Calculated properties

compound  space group  system  observed  theory  remark  result
MnPd2Cu5  Pbam  -  -  r2SCAN meta-GGA  -  formation energy from the elements -0.2 eV atom⁻¹
normal spinel MgAl$_2$O$_4$ (1 0 0) surface  -  -  -  r2SCAN+U  -  E$_{ads}$(H) on an anion 0.60 eV
ScMoO2  C2/c  -  -  r2SCAN+U  -  average volume per atom 14 Å³/atom
rock-salt LuBi  -  -  -  r2SCAN meta-GGA  -  formation energy from the elements -0.9 eV atom⁻¹
La(HCO2)3  R3m  (11-20) surface  -  r2SCAN+rVV10  -  surface energy 0.4 J/m^2
Zr3Pt3Sb4  I-43d  Y on Zr's site  -  the study of a defect (r2SCAN, against HSE06's band edges)  -  ΔH$_f$ of the defect at E$_F$ = E$_{VBM}$ + E$_g$/2 in its most favorable growth limit 0.25 eV
orthorhombic ZnGeN$_2$  #33  -  band gap = 3.2 eV (powder, diffuse reflectance at room temperature)  evGW0 from r2SCAN  -  minimum direct band gap (evGW0) 3.72 eV
Na$_2$Sn$_2$Se$_3$ (0 0 1) surface  #14  -  -  r2SCAN+rVV10  perhaps lowered by a distortion  surface energy 0.4 J/m^2
La$_6$Au$_2$N (1 0 -3) surface  #14  -  -  r2SCAN meta-GGA  -  surface energy 0.8 J/m^2
Y$_4$CuS$_3$  #65  -  -  r2SCAN meta-GGA  -  average volume per atom 22 Å³/atom
Zr$_2$SnO$_6$  #12  ion: O, by: vacancy, directions: 3  -  a search for hops corrected in HSE06 (with a learned potential, which alone relaxed some or all structures)  here with no correction for the supercell's size  O vacancy migration barrier for 3D diffusion (HSE06) 1.43 eV
CuPt-ordered GaAlAs2  R3m  -  -  r2SCAN meta-GGA  -  mass density 4.48 g/cm^3; ΔE vs. competing phases 3 meV/atom; E$_{coh}$ per atom 3.58 eV atom⁻¹
CdP$_4$  #14  -  band gap = 1.0 eV (monoclinic)  HSE06 hybrid DFT  -  theoretical electronic band gap 1.0 eV
ordered CdTe$_{0.2}$Se$_{0.8}$ (11-20) surface  #160  -  -  r2SCAN meta-GGA  -  surface energy 0.3 J/m^2
PtAs (0001) surface  #164  -  -  GGA-PBEsol  -  vacuum work function 4.4 eV
ScPdSi  #62  -  -  r2SCAN meta-GGA  -  G-modulus 52 GPa; Young's modulus E 137 GPa
ordered Mg$_{0.8}$Zn$_{0.2}$Se  #160  $\mathrm{Ag_{Zn}}$  -  r2SCAN+rVV10, against HSE06's band edges  -  acceptor level position above E$_v$ 1.22 eV; depth of the deepest CTL from the closest band edge 1.22 eV
CrVO4-type InPO$_4$  #63  -  band gap = 4.5 eV (orthorhombic)  HSE06 hybrid DFT  -  theoretical minimum direct energy gap 4.76 eV; theoretical fundamental gap including spin–orbit effects 4.47 eV
ZrNiGe$_2$  #129  -  -  r2SCAN meta-GGA  the magnetic order is undecided  maximum on-site magnetic moment 0.50 Bohr magnetons; magnetisation μ$_{0M}$ 0.11 T; Fermi-level spin polarization magnitude 13 %; energy of the lowest non-ferromagnetic order relative to the ferromagnetic state 0.6 meV per magnetic atom
Zr$_2$NiGa$_8$  #123  -  -  r2SCAN meta-GGA  -  mass density 7.34 g/cm^3; ΔE vs. competing phases 34 meV/atom; E$_{coh}$ per atom 3.97 eV atom⁻¹; DOS at the Fermi level 0.30 per eV per atom
ordered GaSb$_{0.5}$P$_{0.5}$  #115  -  -  HSE06 hybrid DFT  -  formation energy from the elements -0.3 eV atom⁻¹
TlNbOI$_4$  #5  -  -  G₀W₀@r2SCAN  -  theoretical QP gap at the G0W0 level 1.34 eV
NbRhSi (1 1 2) surface  #62  -  -  r2SCAN+rVV10  -  vacuum work function 4.7 eV
PbHf$_{24}$Ge$_7$O$_{64}$  #111  -  -  r2SCAN meta-GGA  -  magnetization M 0.0 μB/atom